{"formula": "PdS6Cl2 (100)", "sg": "No. 14", "xc": "band alignment in G0W0 (on r2SCAN's bands)", "ionisation energy by G0W0 at the most stable face [eV]": 7.69, "electron affinity by G0W0 [eV]": 4.44}
{"formula": "zinc-blende SiC(111) (Si face, θ_F = ⅔ ML, θ_Cl = ⅓ ML) under an applied strain of +2%", "xc": "HSE06", "ionisation potential [eV]": 8.18}
{"formula": "CsBa2Br5", "sg": "No. 14", "xc": "r2SCAN+U, at the ground state's structure", "estimated depth of Eu²⁺'s 5d level below the conduction band [eV]": 0.91}
{"formula": "Hg2AlTaO6", "sg": "No. 148", "xc": "r2SCAN+rVV10", "density [g/cm³]": 10.47, "energy above competing phases [meV/atom]": 60, "cohesive energy [eV/atom]": 5.15}
{"formula": "germanium–silicon with 35% silicon content, doped with indium to 10^19.5 atoms/cm³ and tin to 10^20 atoms/cm³ and grown at 550 °C in a hydrogen ambient of 10^0 bar", "xc": "VASP (PBEsol with hybrid band edges)", "remark": "in holes, at the solubility limit", "log10 of the doping limit per cm³": 17.07}
{"formula": "Y6FeSb2", "sg": "No. 25", "xc": "r2SCAN+rVV10", "volume [Å³ per atom]": 27.2, "experiment": "Y6FeSb2 (P-62m): volume 26.85 Å³/atom (diffraction)"}
{"formula": "BCT-ZnO", "xc": "HSE06", "calculated least direct gap [eV]": 2.56, "experiment": "ZnO (hexagonal, P63mc): band gap 3.3 eV"}
{"formula": "Ba2CuNiN2", "sg": "P21/m", "xc": "r2SCAN", "net magnetic moment [μB per atom]": 0.00}
{"formula": "Sc5TaN6", "sg": "No. 12", "xc": "r2SCAN", "volume [Å³ per atom]": 11.1}
{"formula": "solid solution of 5% Si in Ge grown at 650 °C and containing 10^20.15 Ga dopant atoms per cm³", "xc": "VASP (PBEsol with hybrid band edges)", "log10 of the holes per cm³": 20.15, "log10 of the compensating charge per cm³": 13.75, "supersaturation [eV]": -0.148}
{"formula": "rock-salt AmO", "xc": "r2SCAN", "calculated band gap [eV]": 0.00}
{"formula": "cubic CsSnCl3", "sg": "Pm-3m", "xc": "HSE06", "calculated band gap [eV]": 1.14, "experiment": "band gap 2.83 eV (cubic perovskite, powder, 300 K, UV-visible diffuse reflectance)"}
{"formula": "BaOsO5", "sg": "No. 75", "xc": "r2SCAN+rVV10", "density [g/cm³]": 6.36, "energy above competing phases [meV/atom]": 92, "cohesive energy [eV/atom]": 5.26}
{"formula": "WS3 (100)", "sg": "No. 11", "xc": "r2SCAN+rVV10", "work function [eV]": 5.81}
{"formula": "tetragonal SnP", "xc": "r2SCAN", "density [g/cm³]": 5.55, "cohesive energy [eV/atom]": 3.33, "states at Fermi level [per eV per atom]": 0.24, "experiment": "density 5.68 g/cm³ (GeP type, tetragonal, high-pressure phase quenched to ambient, powder X-ray diffraction)"}
{"formula": "HfTi", "sg": "P-6m2", "xc": "r2SCAN+rVV10", "density [g/cm³]": 9.52, "energy above competing phases [meV/atom]": 64, "cohesive energy [eV/atom]": 5.74, "states at Fermi level [per eV per atom]": 0.74}
{"formula": "Ca2P2O7", "sg": "P21/c", "xc": "DD-r2SCANH", "calculated band gap [eV]": 9.74, "experiment": "Ca2P2O7 (phase not stated): optical gap 8.3 eV"}
{"formula": "YBi2O4F", "sg": "R-3m", "xc": "HSE06+D3", "volume [Å³ per atom]": 14.5}
{"formula": "Si: the Si(001) surface with 3 N and 2 H added, structure 5b5701", "xc": "Our DFT code (PBEsol)", "energy from the start [eV]": -0.54}
{"formula": "Co5Ir3P4", "sg": "No. 111", "xc": "PBE", "net magnetic moment [μB per atom]": 0.00}
{"formula": "Li2PtO3", "sg": "No. 12", "xc": "r2SCAN", "net magnetic moment [μB per atom]": 0.00}
{"formula": "ordered Cs0.5Na0.5Pd2P2 (100)", "sg": "No. 26", "case": "another cut", "xc": "r2SCAN", "surface energy [J/m²]": 0.46}
{"formula": "ZnAl8As9 (010)", "sg": "No. 44", "xc": "r2SCAN", "work function [eV]": 5.68}
{"formula": "LiTbCl4 (001)", "sg": "No. 88", "xc": "r2SCAN+rVV10", "adsorption energy of CO by the try's functional [eV]": -0.45}
{"formula": "BaAuIn (210)", "sg": "No. 62", "xc": "r2SCAN", "surface energy [J/m²]": 0.58}
{"formula": "CuI", "sg": "No. 62", "xc": "HSE06+D3", "volume [Å³ per atom]": 25.5, "experiment": "CuI (F-43m): volume 29.08 Å³/atom (diffraction)"}
{"formula": "GaRh3Te6", "sg": "No. 162", "xc": "r2SCAN", "formation energy [eV per atom]": -0.37}
{"formula": "Cu2ZnGa", "sg": "No. 129", "xc": "r2SCAN", "net magnetic moment [μB per atom]": 0.00}
{"formula": "BaNb2O3N", "sg": "No. 25", "xc": "r2SCAN", "volume [Å³ per atom]": 14.7}
{"formula": "10^16.65 cm⁻³ Zn-doped GaSe from growth at 900 °C and anion share 0.8", "xc": "VASP (PBEsol with hybrid band edges)", "log10 of the solubility per cm³": 18.41, "supersaturation [eV]": -0.660}
{"formula": "SmFe2B2", "sg": "No. 70", "xc": "r2SCAN", "density [g/cm³]": 7.35, "energy above competing phases [meV/atom]": 127, "states at Fermi level [per eV per atom]": 0.48}
{"formula": "YAl2Ge2", "sg": "No. 164", "xc": "PBE", "calculated band gap [eV]": 0.00}